First-principles data

r2SCAN run on trigonal In1 S6 Sn1 Ta1 [P312] finished: volume = 23.9 Å³ per atom
PBEsol run on tetragonal S3 Sr2 Y1 [I4/mmm] finished: volume = 24.0 Å³ per atom
r2SCAN run on orthorhombic Cd1 Se2 Sn1 [Pnma] finished: volume = 28.7 Å³ per atom
r2SCAN run on hexagonal N3 Si2 Ti4 [P63/mmc] finished: volume = 11.5 Å³ per atom
r²SCAN+rVV10 run on orthorhombic C4 Cs1 [Pmma] finished: volume = 12.9 Å³ per atom
r2SCAN run on hexagonal Hg (elemental mercury) [P6/mmm] finished: volume = 26.4 Å³ per atom [expt.: Hg (P21/c): volume = 45.13 Å³/atom (diffraction)]
r2SCAN run on orthorhombic Co9 Ge2 Si1 [Immm] finished: volume = 11.1 Å³ per atom
r2SCAN run on tetragonal Ga4 Mn3 Zn1 [P4/mmm] finished: volume = 14.3 Å³ per atom
r2SCAN run on ZnHf6N3 [P21/m] finished: volume = 15.2 Å³ per atom
r2SCAN run on triclinic C11 Sc9 Ta2 Ti2 [P-1] finished: volume = 13.3 Å³ per atom
r²SCAN+rVV10 run on monoclinic Be1 In2 S4 [Pc] finished: volume = 22.0 Å³ per atom
r2SCAN run on orthorhombic Be4 O7 Zn3 [Cmc21] finished: volume = 8.7 Å³ per atom
r2SCAN run on tetragonal C2 Hf1 Se2 Th2 [I41/acd] finished: volume = 20.9 Å³ per atom
r²SCAN+rVV10 run on rhombohedral Ge1 Li2 Mg2 Te1 [R-3m] finished: volume = 22.0 Å³ per atom
r2SCAN run on tetragonal Nb6 O13 Ra4 [P4] finished: volume = 16.4 Å³ per atom
r2SCAN run on Nb5MoSb2 [P42/nnm] finished: volume = 18.0 Å³ per atom